First-principles data

HfZrCGe in P-6m2, neutral Ge vacancy (next to 6 Zr), 32-atom cell
functional: HSE06
average DOS within approximately ±0.4 eV of the Fermi level: 0.344 states/eV per atom

FeAl2Cd4 in C2/m
functional: r²SCAN
average DOS within approximately ±0.4 eV of the Fermi level: 0.398 states/eV per atom
spin polarization around the Fermi energy: -32.45 %
largest single-site spin moment (m_max): 2.217 μB
alloy formation enthalpy from the Cmcm parent compounds FeAl6 and FeCd6: 114.4 meV/atom

Ti4Nb3 in P21/m
functional: WC
average DOS within approximately ±0.4 eV of the Fermi level: 1.546 states/eV per atom

Y6As2PS3 in P-1, neutral vacant As site (VAs), 36 atoms per supercell
functional: HSE06
average DOS within approximately ±0.4 eV of the Fermi level: 0.292 states/eV per atom

LaTiAlGe2 in I-4m2, vanadium replacing Ti, 1 of 5 replaced
functional: r2SCAN+D3(BJ)-ATM
average DOS within approximately ±0.4 eV of the Fermi level: 0.648 states/eV per atom
spin polarization around the Fermi energy: 1.80 %
net spin magnetic moment per cell: 1.808 μB
largest single-site spin moment (m_max): 2.294 μB

Ge2Si3C5 in Imm2, neutral C-on-Ge antisite (next to 2 C), 50-atom cell
functional: PBEsol
average DOS within approximately ±0.4 eV of the Fermi level: 0.080 states/eV per atom

Pt7Ag in Fm-3m, neutral H interstitial, 32-atom cell
functional: TASK
average DOS within approximately ±0.4 eV of the Fermi level: 1.032 states/eV per atom

Ag3Cu4 in P1
functional: HSE03
average DOS within approximately ±0.4 eV of the Fermi level: 0.237 states/eV per atom

TaNiGa in P31m, Ge replacing Ga (GeGa), 1 of 9 replaced
functional: r2SCAN+SOC
average DOS within approximately ±0.4 eV of the Fermi level: 0.557 states/eV per atom

AgSn2GeAs4 in I-42m, neutral vacant Ag site (VAg), 32 atoms per supercell
functional: mBEEF
average DOS within approximately ±0.4 eV of the Fermi level: 0.295 states/eV per atom

V4Cr3Ru in Pmmm
functional: LDA
average DOS within approximately ±0.4 eV of the Fermi level: 0.686 states/eV per atom

BaLaTi2O6 in P4/mmm
functional: HSEsol
average DOS within approximately ±0.4 eV of the Fermi level: 0.211 states/eV per atom

Mn2FeSi in I4/mmm, neutral vacant Mn site (VMn) (next to 4 Fe and 4 Mn), 32 atoms per supercell
functional: PBEsol
remark: doubtful
average DOS within approximately ±0.4 eV of the Fermi level: 0.960 states/eV per atom
spin polarization around the Fermi energy: 65.00 %
net spin magnetic moment per cell: 9.318 μB
largest single-site spin moment (m_max): 2.416 μB

W2B in I4/mcm, O replacing B (OB), dopant: O, 25%
functional: vdW-DF-cx
average DOS within approximately ±0.4 eV of the Fermi level: 0.523 states/eV per atom

MnAuZn6 in P4/mmm
functional: PBEsol
average DOS within approximately ±0.4 eV of the Fermi level: 0.345 states/eV per atom
spin polarization around the Fermi energy: -21.67 %
arithmetic mean of the Voigt and Reuss shear moduli: 41.13 GPa
Young's modulus E in the Hill approximation: 110.3 GPa
elastic stiffness constant C11: 171.0 GPa
elastic stiffness constant C12: 69.78 GPa

Nb2PtNi in P4/mmm, Pd replacing Ni (PdNi), 1 of 8 replaced
functional: LDA
average DOS within approximately ±0.4 eV of the Fermi level: 0.742 states/eV per atom

Mo2VSnS8 in P3m1, neutral vacant Mo site (Va_Mo) (site 1 of 2), 36 atoms per supercell
functional: r2SCAN+rVV10
average DOS within approximately ±0.4 eV of the Fermi level: 0.172 states/eV per atom
spin polarization around the Fermi energy: -6.18 %
net spin magnetic moment per cell: 3.051 μB
largest single-site spin moment (m_max): 1.068 μB

Pt2Ni3CuAl6 in Cm, Ga replacing Pt (GaPt) (next to 8 Al, 1 Cu, 4 Ni and 1 Pt), 1 of 6 replaced
functional: HISS
average DOS within approximately ±0.4 eV of the Fermi level: 0.181 states/eV per atom

WAl5 in P6322
functional: TASK
average DOS within approximately ±0.4 eV of the Fermi level: 0.158 states/eV per atom

NbAu2 in P6/mmm, Pt substituting for Au, 3.12% Pt
functional: GAM
remark: doubtful: the cells may differ in a second way, such as a distortion that only some of them made, so their differences needn't come from the stated change
average DOS within approximately ±0.4 eV of the Fermi level: 0.400 states/eV per atom

CV2 in P-3m1, P replacing C (P_C), 1 of 9 replaced
functional: r²SCAN
average DOS within approximately ±0.4 eV of the Fermi level: 0.575 states/eV per atom

NbW2 in Fd-3m, Y substituting for Nb, 1 in 8
functional: WC
average DOS within approximately ±0.4 eV of the Fermi level: 0.846 states/eV per atom

CsCl-type NiMn, Pt replacing Mn (PtMn), 1 of 16 replaced
functional: r²SCAN
average DOS within approximately ±0.4 eV of the Fermi level: 0.460 states/eV per atom
spin polarization around the Fermi energy: -30.72 %
net spin magnetic moment per cell: 71.5 μB
largest single-site spin moment (m_max): 3.851 μB

HfZrGa6 in P4/mmm
functional: HSE06
average DOS within approximately ±0.4 eV of the Fermi level: 0.342 states/eV per atom

HfZr5NbN7 in R3m, neutral vacant Zr site (VZr) (site 2 of 5), 42 atoms per supercell
functional: TM
average DOS within approximately ±0.4 eV of the Fermi level: 0.308 states/eV per atom

Mn in I-43m
functional: BEEF-vdW
average DOS within approximately ±0.4 eV of the Fermi level: 1.365 states/eV per atom
spin polarization around the Fermi energy: 2.76 %
largest single-site spin moment (m_max): 2.195 μB
measured: ordered moment = 1.9 μB (for Mn)

Cd4SSe3 in C2/m, neutral vacant S site (VS), 32 atoms per supercell
functional: HISS
average DOS within approximately ±0.4 eV of the Fermi level: 0.100 states/eV per atom

Zr2TaSnSe8 in Pm
functional: rev-vdW-DF2
average DOS within approximately ±0.4 eV of the Fermi level: 0.269 states/eV per atom

WV2IrO8 in Imm2, Sc substituting for V (site 2 of 2), 1 in 6
functional: BLYP
average DOS within approximately ±0.4 eV of the Fermi level: 0.330 states/eV per atom
spin polarization around the Fermi energy: 71.52 %
net spin magnetic moment per cell: 6.571 μB
largest single-site spin moment (m_max): 1.562 μB

SrMg3Ag2 in P6/mmm, neutral Ag self-interstitial (Ag_i), 36 atoms per supercell
functional: r2SCAN+rVV10
average DOS within approximately ±0.4 eV of the Fermi level: 0.475 states/eV per atom

CuCoAs in P4/nmm, neutral As vacancy, 24-atom cell
functional: PBEsol
average DOS within approximately ±0.4 eV of the Fermi level: 0.547 states/eV per atom
net spin magnetic moment per cell: 0.000 μB
largest single-site spin moment (m_max): 0.000 μB

Ca2IrPd3Sn4 in P-4m2, In replacing Sn (InSn) (site 1 of 3), 1 of 16 replaced
functional: r²SCAN
average DOS within approximately ±0.4 eV of the Fermi level: 0.436 states/eV per atom